PET-OMat-S (machine-learned potential) gives Ti4AuCu [P4/mmm] a B_0 of 124 GPa.
DFT-PBEsol gives YScGa2 [Amm2] a lowest optical phonon frequency at Γ (imaginary shown as negative) of 102.8 1/cm.
DFT-PBEsol gives irarsite (IrAsS) [P213, cubic] a volume of 16.0 Å3/atom.
hybrid DFT (HSE06) predicts that Nb2Pd3 [Immm, orthorhombic] has a formation energy per atom of -0.44 eV per atom.
DFT (r2SCAN) gives Sc2PBi [P63/mmc, hexagonal] (+1.5% (11-20) biaxial strain) a length of lattice vector a of 3.953 Å, a unit-cell parameter c of 13.77 Å, a calculated density of 5.975 g cm⁻³, a nearest-neighbor distance averaged over all atoms of 2.757 Å, a d_min(Bi–first shell) of 3.023 Å and a distance from bismuth to the furthest atom in its first coordination sphere of 3.027 Å.
DFT (r2SCAN) predicts that LaPO4 [I41/a, tetragonal] (lattice parameters set to LaAsO4 values) has a lowest optical phonon frequency at Γ (imaginary shown as negative) of 88.98 1/cm, a relative permittivity ε_r (electronic contribution, averaged over directions) of 3.489, a zero-frequency electronic refractive index (directional average) of 1.868 and a birefringence (n_e − n_o) of 0.002. Experimentally, unstrained LaPO4 (monazite, P21/c) has a refractive index of 1.84 (at 589 nm, greatest principal value).
r2SCAN+D3(BJ) predicts that 2H-WSe2 (+3% uniaxial deformation along [11-20]) (remark: without LO-TO splitting) has a highest-frequency Γ mode without LO–TO splitting of 307 1/cm. Measurements on unstrained WSe2 (P63/mmc) find a highest zone-centre phonon of 310 cm⁻¹ (resonant Raman scattering).
DFT-PBEsol gives CV2 [P-3m1, trigonal] a near-Fermi-level density of states (DOS, window half-width ≈ 0.2 eV) of 0.538 states/eV per atom and a Fermi velocity averaged over the Fermi surface of 2.211 10⁵ m/s.
DFT (r2SCAN) predicts that Cs2TiBr6 [Fm-3m] has a lowest optical phonon frequency at Γ (imaginary shown as negative) of 38.38 1/cm, a relative permittivity ε_r (electronic contribution, averaged over directions) of 3.545, a zero-frequency electronic refractive index (directional average) of 1.883 and a birefringence (n_e − n_o) of 0.000.
hybrid DFT (HSE06) gives Ti2TaVC4 [R-3m, rhombohedral] a near-Fermi-level density of states (DOS, window half-width ≈ 0.2 eV) of 0.240 states/eV per atom.
DFT (r2SCAN) predicts that Mg2ZnO3 [P-6m2, hexagonal] has a directionally averaged lattice thermal conductivity κ_L at 300 K of 25.24 W/mK, a phonon thermal conductivity perpendicular to the c-axis at 300 K of 23.38 W/mK, a phonon thermal conductivity along the c-axis at 300 K of 28.96 W/mK and an isotopically pure lattice thermal conductivity κ_pure at 300 K, averaged over x, y and z of 26.11 W/mK.
DFT-PBEsol gives CdHgZn6Te8 [P3m1, trigonal] a lowest optical phonon frequency at Γ (imaginary shown as negative) of 15.73 1/cm.